Calculations on YZnAsO (space group R-3m, No. 166) with r2SCAN yield an E_form of -2.0 eV/atom. With r2SCAN+U, we obtain for manganosite (MnO) an E_form of -2.0 eV/atom. In the lab, MnO (Fm-3m) shows a formation enthalpy of -385.2 kJ/mol, or -1.996 eV/atom (powder, tabulated thermochemical value). Calculations on Mn4PCl5 (space group I41/amd) with r2SCAN+U yield an E_form of -1.3 eV/atom.